OsTlBr6 (R-3m), +0.75% uniaxial strain along [11-20] / r²SCAN / c-axis lattice parameter 8.512 Å / D<sub>calc</sub> 5.622 g/cc / nearest-neighbor distance averaged over all atoms 2.590 Å / shortest Br–X distance (X in the first shell) 2.466 Å / d<sub>max</sub> from Br to its first coordination shell 2.467 Å
MoF<sub>6</sub> (R-3, No. 148) / HSE06+D3(BJ) / calculated minimum direct band gap 6.211 eV
rock-salt SnSe / r2SCAN+rVV10 / bulk modulus B<sub>0</sub> 56 GPa; vs experimental value: SnSe (alpha-SnSe, GeS type, orthorhombic Pnma): bulk modulus 31.1 GPa (synchrotron powder XRD in DAC)
C<sub>12</sub>H<sub>12</sub>S<sub>4</sub> (P2<sub>1</sub>/c, No. 14) / r2SCAN+D4 / orientationally averaged effective hole mass (harmonic average) 0.859 m0
RhC<sub>6</sub>N<sub>6</sub>H<sub>3</sub> (P-31m, No. 162), in the CoC<sub>6</sub>N<sub>6</sub>H<sub>3</sub> lattice / r²SCAN / calculated minimum direct band gap 6.183 eV
ordered Ta<sub>1.5</sub>Nb<sub>0.5</sub>W (Cmmm, No. 65) / BEEF-vdW / calculated E<sub>g</sub> 0.0 eV
CoPdNi3 (Imm2), -1.2% uniaxial strain along [001] / EAM (force field) / energy difference ΔE with respect to the unstrained lattice 0.670 meV/atom / applied uniaxial stress (σ > 0 for tension) -1.551 GPa
MoAl<sub>12</sub> (Im-3, No. 204) / revTPSS / V/N 16 A^3/atom
C<sub>4</sub>H<sub>4</sub>GaI<sub>3</sub>N<sub>2</sub> (P-1, No. 2), biaxially strained by -1.6% in the (001) plane / r2SCAN+D3(BJ) / energy difference ΔE with respect to the unstrained lattice 0.523 meV/atom / ⟨σ<sub>∥</sub>⟩ (tension positive) -0.284 GPa
Cu<sub>2</sub>CaGeSe<sub>4</sub> (I-42m, No. 121) / LDA (remark: doubtful: it includes the strain energy of another functional's geometry) / ΔH<sub>f</sub> -0.6 eV atom⁻¹
ordered HgSe<sub>0.25</sub>S<sub>0.75</sub> (Cmmm, No. 65) / r²SCAN (remark: doubtful) / ΔH<sub>f</sub> -0.1 eV atom⁻¹
C14H12N2O4 (P-1) / HSE06+D3(BJ) (remark: doubtful: it includes the strain energy of another functional's geometry) / ΔH<sub>f</sub> -0.3 eV atom⁻¹
Cd₄Hg₂SeSTe₄ (C222, #21), (001) biaxial strain, ε = -0.5% / PBEsol / energy difference ΔE with respect to the unstrained lattice 0.213 meV/atom / ⟨σ<sub>∥</sub>⟩ (tension positive) -0.190 GPa
HfTi<sub>2</sub>Ga<sub>4</sub> (Immm, No. 71), P = 4 GPa / PBEsol / near-Fermi-level density of states (DOS, window half-width ≈ 0.2 eV) 0.440 states/eV per atom
BaFePtP2 (F222) / LDA+SOC / net spin moment 0.0 μB/atom
Pb<sub>4</sub>MnSe<sub>2</sub>Te<sub>3</sub> (I4mm, No. 107), biaxially strained by +1.2% in the (001) plane / r²SCAN (remark: not the ground state) / largest on-site spin moment 4.591 μB / energy difference ΔE with respect to the unstrained lattice 3.131 meV/atom / ⟨σ<sub>∥</sub>⟩ (tension positive) 1.302 GPa
FeZn<sub>6</sub>Ga<sub>6</sub> (C2/m, No. 12) / MACE-MPA-0 (machine-learned potential) (remark: doubtful: it relaxed to a cell whose proportions differ from the given one's by over 8%) / lowest zone-center optical phonon frequency (negative if imaginary) 28.04 cm^-1
Co<sub>4</sub>Pd<sub>3</sub>Cu (Immm, No. 71) / EAM (force field) / lowest zone-center optical phonon frequency (negative if imaginary) 112.5 cm^-1
Ga<sub>7</sub>NP<sub>3</sub>As<sub>3</sub> (R3m, No. 160) / MACE-MPA-0 (machine-learned potential) / ΔH<sub>f</sub> -0.3 eV atom⁻¹
Ag<sub>2</sub>CdGeS<sub>3</sub>Te (Pc, No. 7) / HSE06 / calculated E<sub>g</sub> 1.5 eV
Nb (Pm-3n) / PBEsol+SOC / near-Fermi-level density of states (DOS, window half-width ≈ 0.2 eV) 1.473 states/eV per atom
ordered W<sub>0.5</sub>Mo<sub>0.5</sub>PAs (Cm, No. 8), biaxially strained by +1.5% in the (010) plane / r²SCAN / near-Fermi-level density of states (DOS, window half-width ≈ 0.2 eV) 0.157 states/eV per atom / energy difference ΔE with respect to the unstrained lattice 7.695 meV/atom / ⟨σ<sub>∥</sub>⟩ (tension positive) 5.204 GPa
LaScO3 (Imma) / PBEsol / V/N 13 A^3/atom; vs experimental value: LaScO3 (Pnma): volume 13.31 Å³/atom (diffraction)
ordered Cd<sub>0.6</sub>Zn<sub>0.4</sub>Se<sub>0.4</sub>Te<sub>0.6</sub> (Imm2, No. 44) / PBEsol / ΔH<sub>f</sub> -0.4 eV atom⁻¹